GW (G0W0 from r²SCAN) run on beta-Zn₂V₂O₇ [C2/m] finished: calculated minimum direct band gap = 4.07 eV, Z_VBM = 0.73, quasiparticle weight at the conduction band minimum = 0.73, calculated E_gap with SO coupling = 3.79 eV, calculated direct band gap with SOC = 4.07 eV
HSE06 run on chalcopyrite GaAlAs2 [I-42d] finished: calculated minimum direct band gap = 2.08 eV, calculated E_gap with SO coupling = 1.99 eV
HSE06 run on SrTcN₃ [C2/c] finished: calculated minimum direct band gap = 2.61 eV, calculated E_gap with SO coupling = 2.57 eV
r²SCAN+rVV10 run on Mo2Te3S [P3m1] finished: calculated minimum direct band gap = 0.54 eV, calculated E_gap with SO coupling = 0.25 eV
HSE06 run on RaGa₂GeS₆ [P1] finished: calculated minimum direct band gap = 3.82 eV, calculated E_gap with SO coupling = 3.79 eV, calculated direct band gap with SOC = 3.79 eV
HSE06 run on Suzuki-type Li₆CoCl₈ finished: calculated minimum direct band gap = 4.41 eV
GW (G0W0 from r²SCAN) run on Pd₃P₂S₈ [P-3m1] finished: calculated minimum direct band gap = 2.74 eV, Z_VBM = 0.73, quasiparticle weight at the conduction band minimum = 0.74, calculated E_gap with SO coupling = 2.56 eV, calculated direct band gap with SOC = 2.72 eV; vs observed: optical gap = 2.2 eV (approximate value)
HSE06 run on Tl₂Cu₃FeTe₄ [C222] finished: calculated minimum direct band gap = 0.81 eV
GW (G0W0 from r²SCAN) run on rock-salt CaSe [Fm-3m] finished: calculated minimum direct band gap = 5.02 eV, Z_VBM = 0.79, quasiparticle weight at the conduction band minimum = 0.81, calculated E_gap with SO coupling = 3.87 eV, calculated direct band gap with SOC = 4.91 eV; vs observed: smallest direct gap = 4.9 eV (NaCl structure, 2 K, at X), band gap = 3.85 eV
HSE06 run on Ag₃MnF₆ [P2₁/c] finished: calculated minimum direct band gap = 2.77 eV
HSE06 run on Cs₂SnVBr₆ [Fm-3m] finished: calculated minimum direct band gap = 3.33 eV, calculated E_gap with SO coupling = 3.23 eV
HSE06 run on SrZrGeO₅ [C2/c] finished: calculated minimum direct band gap = 5.49 eV, calculated E_gap with SO coupling = 5.49 eV